Ta2Ti2CN3 (Pm, monoclinic), lattice fixed to that of Ta2W2CN3 by HSE06 → net magnetic moment 0.31 μB per atom
LaBiRuAlO6 (R3, rhombohedral), external pressure of 3 GPa by PBEsol → net magnetic moment 0.10 μB per atom
L12 PtNi3 (Pm-3m), +2% biaxial strain in the (110) plane by HSE06 (remark: doubtful: the cells may be in different spin or electronic states, so their differences needn't come from the stated change) → net magnetic moment 0.84 μB per atom [experiment: unstrained PtNi3 (Cu3Au type, Pm-3m): saturation moment per atom 0.415 μB (0 K, ordered state)]
MoCo2Au2 (P-3m1, trigonal) by rev-vdW-DF2 → net magnetic moment 0.35 μB per atom
AgNi2AlO4 (I-42m, tetragonal) by HSE03 → net magnetic moment 0.50 μB per atom
ScVF6 (Fm-3m, cubic) by r²SCAN → net magnetic moment 0.25 μB per atom
MnAl (manganese aluminum) (Cmcm, orthorhombic) by WC → net magnetic moment 1.29 μB per atom
D022 VPt3 (I4/mmm, tetragonal), uniaxially strained by +1.5% along [110], zero transverse strain by PBEsol → net magnetic moment 0.12 μB per atom [experiment: unstrained VPt3 (I4/mmm): saturation moment per atom 0.025 μB (4.2 K, high-field magnetization to 150 kOe)]